Simulation summary

When CuAl2O3(OH) (Pmn21) is calculated with r²SCAN+D4, the magnetic moment per atom is 0.00 μ_B/atom.
When the (010) surface of wurtzite-stannite Cu2ZnGeS4 (Pmn21) is calculated with r2SCAN, the E_vac − E_VBM is 5.06 eV.
When the (221) surface of Cu3NiO6 (Cmmm) is calculated with r2SCAN, the surface formation energy is 0.96 J m⁻².
We ran HSE06, as a correction to r²SCAN+rVV10 on the (102) surface of PbF3 (P42/m) and found that its IP (HSE06) is 9.07 eV and its hybrid-functional (HSE06) electron affinity at the most stable facet is 5.52 eV.
When a neutral antimony vacancy defect in Ca5Ag2Sb (I4/mcm, tetragonal) is calculated with r²SCAN+rVV10, the M_tot(with vacancy) − M_tot(pristine) is -1.52 μ_B.
We ran r2SCAN on Mo6RhGa (Pm-3, cubic) and found that its bulk modulus B_0 is 260 GPa.
When a hydrogen interstitial defect in CuBe5 (F-43m, cubic) is calculated with MS2 (remark: in a cell of 24 atoms), the binding energy for single-H insertion is -1.18 eV and the lattice volume expansion due to a single hydrogen interstitial is 3.9 Å3.
We ran r2SCAN on Nb12N13 (I-4m2, tetragonal) and found that its formation energy is -1.28 eV/atom.
When Ti5Ru8Ge3 (Pm-3m, cubic) is calculated with r2SCAN, the G is 133 GPa and the tensile modulus is 337 GPa.
When TaNbC (Pnma) is calculated with r2SCAN, the G is 139 GPa and the tensile modulus is 352 GPa.
When PtSbTe (P213) is calculated with r2SCAN, the mean atomic volume is 24.0 A^3/atom.
We ran r2SCAN on the (10-12) surface of η-MgZn2 (P63/mmc) and found that its E_vac − E_F is 3.76 eV.
We ran HSE06 on Ac2Sn2O7 (Fd-3m, cubic) and found that its mean atomic volume is 14.7 A^3/atom.
Experiment gives LiInS2 (Pna21) a volume of 22.43 Å³/atom (diffraction). We ran PBE0 on orthorhombic LiInS2 and found that its mean atomic volume is 22.8 A^3/atom.
When LiNi8Ga3O16 (001) (Pm, monoclinic) is calculated with r2SCAN, the OH adsorption energy (r2SCAN) is 1.02 eV, the OOH adsorption energy (r2SCAN) is 3.95 eV and the r2SCAN adsorption energy difference (OH minus OOH) is -2.93 eV.
We ran r2SCAN on Sr3Si2O7 (P21/c, monoclinic) and found that its theoretical direct gap E_g^dir is 4.77 eV.